First-principles data

With r²SCAN+rVV10, we obtain for the (112̄) surface of Cu₂CdSiTeSe₃ in Cm, #8 a surface formation energy of 0.56 J m⁻².

With r²SCAN+U, scaled to measurement, we obtain for 6H-RbMgF₃ a Mn²⁺ luminescence energy from r2SCAN+U of 2.12 eV.

With HSE06 hybrid DFT, we obtain for Ag₃PO₄ in P4̄3n, #218 a calculated minimum direct band gap of 1.91 eV, a calculated electronic band gap Eg with SOC included of 1.76 eV, a density of 6.22 g/cm³ and an energy relative to competing phases of 7 meV/atom. In experiments on Ag3PO4 (P-43n), the density is 6.37 g/cm³ (cubic, 298 K).

With r2SCAN meta-GGA, we obtain for BaCuTeF in P4/nmm, #129 a magnetic moment of 0.00 μB per atom.

With RPBE, we obtain for the (211) surface of beta-W-type Nb₃In a H adsorption energy (RPBE) of -0.93 eV, a DFT-RPBE OH adsorption energy of -1.58 eV and a ΔE_H* − ΔE_OH* from RPBE of 0.65 eV.

With r2SCAN meta-GGA, we obtain for Ba₂Zr₃MoF₂₀ in P1, #1 an atomic volume of 15.2 Å3/atom.

Calculations on Th₂Zn₂Te in R3̄m, #166 with r2SCAN meta-GGA yield an atomic volume of 26.0 Å3/atom.

Calculations on the (20-1) surface of Mn9Co4Ga11 in C2/m with r2SCAN meta-GGA (remark: perhaps lowered by a distortion) yield a surface formation energy of 1.27 J m⁻².

Calculations on the nitrogen interstitial in akimotoite (MgSiO₃) in R3̄, #148 with r2SCAN meta-GGA yield a ΔV_rel(N_i) of 14.3 Å3 and a change in the cell's net magnetic moment due to a single nitrogen interstitial of 1 μ_B.

With RPBE, we obtain for the (111) surface of Fe₆Sn₂₃ in Fm3̄m, #225 a H adsorption energy (RPBE) of 0.06 eV, a DFT-RPBE CH₃ adsorption energy of 0.97 eV and a ΔE_H* − ΔE_CH₃* from RPBE of -0.91 eV.

With r²SCAN+rVV10, we obtain for the (0001) surface of MnGe₂Te₄ in R3̄m, #166 a work function of 4.84 eV.

Calculations on NaDyW₂O₈ in P2/c, #13 with HSE06 hybrid DFT (remark: 4f moments left out) yield a magnetic moment of 0.00 μB per atom.

With r²SCAN+rVV10, we obtain for kyawthuite (BiSbO₄) in C2/c, #15 an atomic volume of 12.9 Å3/atom. In experiments on BiSbO4 (C2/c), the volume is 12.86 Å³/atom (293 K, diffraction).

Calculations on La4Se7S in P1 with r²SCAN+D4 yield an atomic volume of 25.6 Å3/atom.

With r2SCAN meta-GGA, we obtain for the (101̄1) surface of SrPd₃In₂ in P6/mmm, #191 a surface formation energy of 1.11 J m⁻².

With r2SCAN meta-GGA, we obtain for beta-CaB₄O₇ a formation energy from the elements of -2.80 eV/atom. In the lab, CaB4O7 (P21/c) shows a formation enthalpy of -798.8 kcal/mol (single crystal, 298 K).